crystal  space group  case  experiment  method  result
InGa3AlN5  R3m  -  -  PBE  density 5.657 g/cm³; mean distance to the nearest neighbour 1.964 Å; lattice constant a 3.261 Å; lattice constant c 40.26 Å; mean distance from the N site to its 4 nearest neighbours 2.005 Å
orthorhombic SnPbZr2O6  #25  -  -  r2SCAN  density 6.906 g/cm³; mean distance to the nearest neighbour 2.115 Å; lattice constant a 4.092 Å; lattice constant b 8.253 Å; lattice constant c 4.303 Å; mean distance from the Sn site to its 4 nearest neighbours 2.329 Å
PdCoB2  Pmn21  -  -  PBE  density 8.424 g/cm³; mean distance to the nearest neighbour 1.981 Å; lattice constant a 3.034 Å; lattice constant b 6.086 Å; lattice constant c 3.992 Å; mean distance from the Pd site to its 7 nearest neighbours 2.427 Å
monoclinic NbV3S8  #12  -  -  PBEsol  density 4.235 g/cm³; mean distance to the nearest neighbour 2.330 Å; lattice constant a 10.37 Å; lattice constant b 6.380 Å; lattice constant c 5.955 Å; β of the conventional cell 90.16 °
NdSH  P4/nmm  -  -  PBE  density 5.927 g/cm³; mean distance to the nearest neighbour 2.549 Å; lattice constant a 3.967 Å; lattice constant c 6.313 Å; mean distance from the Nd site to its 4 nearest neighbours 2.395 Å
trigonal Al2ScLuO6  #156  -  -  PBE  density 5.072 g/cm³; mean distance to the nearest neighbour 1.910 Å; lattice constant a 3.203 Å; lattice constant c 13.63 Å; mean distance from the Al site to its first shell of neighbours 2.373 Å
hexagonal Nb3TiN4  #187  -  -  PBE  density 7.449 g/cm³; mean distance to the nearest neighbour 2.207 Å; lattice constant a 2.948 Å; lattice constant c 11.33 Å; mean distance from the Ti site to its 6 nearest neighbours 2.188 Å
rhombohedral K2CdSe2O6  #166  -  a = 5.697, c = 18.949 Å (298 K, diffraction)  LDA  density 4.397 g/cm³; mean distance to the nearest neighbour 1.937 Å; lattice constant a 5.622 Å; lattice constant c 18.40 Å; mean distance from the K site to its 9 nearest neighbours 2.889 Å
cubic Cs3LaBr6  #225  -  -  r2SCAN  density 3.355 g/cm³; mean distance to the nearest neighbour 3.277 Å; lattice constant a 12.63 Å; mean distance from the La site to its 6 nearest neighbours 2.919 Å
GaAl6P7  R3m  -  -  PBE  density 2.550 g/cm³; mean distance to the nearest neighbour 2.383 Å; lattice constant a 3.894 Å; lattice constant c 66.73 Å; mean distance from the P site to its 4 nearest neighbours 2.384 Å
monoclinic In2BAl3N6  #8  -  -  PBEsol  density 5.028 g/cm³; mean distance to the nearest neighbour 1.829 Å; lattice constant a 11.72 Å; lattice constant b 3.162 Å; lattice constant c 7.460 Å; β of the conventional cell 104.3 °
trigonal Cd6S2Se3Te  #156  -  -  PBEsol  density 5.452 g/cm³; mean distance to the nearest neighbour 2.599 Å; lattice constant a 4.289 Å; lattice constant c 21.09 Å; mean distance from the Cd site to its 4 nearest neighbours 2.633 Å
α-ditantalum carbide  #164  -  density = 15.04 g/cm³ (X-ray), a = 3.105, c = 4.944 Å (hcp)  PBE  density 14.84 g/cm³; mean distance to the nearest neighbour 2.195 Å; lattice constant a 3.121 Å; lattice constant c 4.960 Å; mean distance from the Ta site to its 3 nearest neighbours 2.195 Å
rhombohedral In2GaAlSe6  #146  -  -  PBE  density 5.517 g/cm³; mean distance to the nearest neighbour 2.582 Å; lattice constant a 6.773 Å; lattice constant c 18.19 Å; mean distance from the Se site to its 4 nearest neighbours 2.716 Å
CsCl-type nickel monoaluminide  -  -1.6% uniaxial strain along [001]  unstrained NiAl (Pm-3m): density = 5.86 g/cm³  PBE  density 5.894 g/cm³; mean distance to the nearest neighbour 2.503 Å; shortest distance from Ni to its first shell of neighbours 2.503 Å; longest distance from Ni to its first shell of neighbours 2.503 Å; mean transverse strain 0.669 %
NiPtAg2Ru4  P4/mmm  -  -  PBEsol  density 12.80 g/cm³; mean distance to the nearest neighbour 2.632 Å; lattice constant a 4.595 Å; lattice constant c 10.74 Å; mean distance from the Ru site to its first shell of neighbours 2.802 Å
A15 V3Ge  #223  -3% biaxial strain in the (001) plane  -  r2SCAN  density 7.276 g/cm³; mean distance to the nearest neighbour 2.364 Å; shortest distance from Ge to its first shell of neighbours 2.589 Å; longest distance from Ge to its first shell of neighbours 2.675 Å; strain normal to the (001) plane 2.728 %
Ga8Te2Se3S3  P3m1  -  -  PBE+D3(BJ)  density 4.785 g/cm³; mean distance to the nearest neighbour 2.461 Å; lattice constant a 3.797 Å; lattice constant c 31.86 Å; mean distance from the Ga site to its 4 nearest neighbours 2.480 Å
tetragonal Ba2TiSnO6  #123  -  -  r2SCAN  density 6.630 g/cm³; mean distance to the nearest neighbour 2.176 Å; lattice constant a 5.744 Å; lattice constant c 4.079 Å; mean distance from the Sn site to its 6 nearest neighbours 2.068 Å
tetragonal Sr2TiPbO6  #123  -  -  PBEsol  density 6.545 g/cm³; mean distance to the nearest neighbour 2.147 Å; lattice constant a 5.718 Å; lattice constant c 4.084 Å; mean distance from the Pb site to its 6 nearest neighbours 2.093 Å
La2RuInO6  Fm-3m  -  -  LDA  density 7.727 g/cm³; mean distance to the nearest neighbour 2.131 Å; lattice constant a 7.973 Å; mean distance from the In site to its 6 nearest neighbours 2.039 Å
trigonal Ir2Ni  #164  -  -  r2SCAN  density 18.57 g/cm³; mean distance to the nearest neighbour 2.570 Å; lattice constant a 2.686 Å; lattice constant c 6.341 Å; mean distance from the Ir site to its 12 nearest neighbours 2.667 Å
CoCO3  R-3c  -  density = 4.13 g/cm³ (sphaerocobaltite), a = 4.68 Å (cobaltocalcite)  PBEsol  density 4.383 g/cm³; mean distance to the nearest neighbour 1.451 Å; lattice constant a 4.620 Å; lattice constant c 14.63 Å; mean distance from the Co site to its 6 nearest neighbours 2.072 Å
SnZnSe2  R-3m  -  -  PBE  density 6.066 g/cm³; mean distance to the nearest neighbour 2.802 Å; lattice constant a 4.042 Å; lattice constant c 19.85 Å; mean distance from the Sn site to its 6 nearest neighbours 2.996 Å